At the PBEsol (partly with r2SCAN force constants) + Boltzmann transport (3- and 4-phonon and isotope scattering) level, beta-trisilicon tetranitride (remark: the same calculation in r2SCAN missed its lab check; this method makes the pure crystal's conductivity far too high) shows a phonon thermal conductivity normal to the c-axis at 300 K of 112 W/m-K and a c-axis lattice thermal conductivity κ_L at 300 K of 265 W/m-K. As measured, Si3N4 (P63/m) has a thermal conductivity of 180 W/(m K) (along c, 300 K). At the r²SCAN level, vacancy-mediated zinc diffusion on the aluminum sublattice in corundum (aluminum(III) oxide) (path: the lowest for long-range travel along one line, charge -4) (remark: the pair may not be bound; a rival form or path lies close; not checked against measurements) shows an E_m(ΔV/V_0 = -1.5%, hydrostatic strain) of 2.463 eV, an E_m(ΔV/V_0 = +1.5%, hydrostatic strain) of 2.256 eV, an activation energy for migration under -2% biaxial strain in the (001) plane of 2.637 eV, an activation energy for migration under +2% biaxial strain in the (001) plane of 2.042 eV, an activation energy for migration in the most favorable orientation, uniaxially stressed along [100] to -1% strain of 2.333 eV and an activation energy for migration in the most favorable orientation, uniaxially stressed along [100] to +1% strain of 2.222 eV. At the transition-state theory on rev-vdW-DF2//r2SCAN+rVV10 level, the reaction [C5H7O2]* + HfCl4 → Cl* + [C5H7O2]HfCl3* at a full inhibitor layer of acetylacetone (enol) (bound by Hacac → C5H7O2* + ½ H2; 3.4 per nm²), less one molecule per cell, on clean TiN(100) (lateral cell area 1.78 nm², under 10 Pa of gas) (remark: not checked against measurements; from a constrained structure, not a true saddle; in the adsorbed product the ligand only bridges to the surface; the product can fall back, so it assumes a further step that takes 1 s; the top may be a constrained point on the way into the layer; with estimated vibrations) shows a lg(r_net / s⁻¹) per site, competing pathways excluded, T = 150 °C of -1.0, a lg(r_net / s⁻¹) per site, competing pathways excluded, T = 250 °C of -3.3 and a lg(r_net / s⁻¹) per site, competing pathways excluded, T = 350 °C of -4.9. According to LC-ωPBE-D3(BJ)/SMD//B3LYP-D4 with no outer waters and a literature proton hydration energy, the aqueous-phase conversion of [Pd(OH)₅(H₂O)]⁻ to [Pd(OH)₆]²⁻ with release of H⁺ (remark: the same calculation in ωB97M-V/SMD missed its lab check; the method's mean absolute error on like measurements is 4.1 log units) has a negative base-10 logarithm of the acid dissociation constant at 25 °C of 11.2.